ErAl3(BO3)4 (R32): theory against experiment

Volume. Calculations give 9.19 Å³/atom with PBE, 8.91 Å³/atom with r2SCAN and 8.77 Å³/atom with r²SCAN0. In the lab it is 8.99 Å³/atom (296 K, diffraction).

Lattice constant a. Calculations give 9.3 Å with PBEsol. Experiment gives 9.283 Å (296 K, diffraction).

Lattice constant c. Calculations give 7.194 Å with PBEsol. In the lab it is 7.223 Å (296 K, diffraction).